CsCl-type YCu
functional: r2SCAN
shear modulus: 37.3 GPa
Young's modulus: 95.9 GPa

Na2NiO2 in Cmc2_1
functional: r2SCAN+U
shear modulus: 32 GPa
Young's modulus: 84 GPa

Ag2CdSnTe3S in Cm
functional: r2SCAN
shear modulus: 14 GPa
Young's modulus: 37 GPa

Ti2SnC MAX phase
functional: r2SCAN
shear modulus: 100 GPa
Young's modulus: 245 GPa
experiment: shear modulus = 83.9 GPa, Young's modulus = 207.4 GPa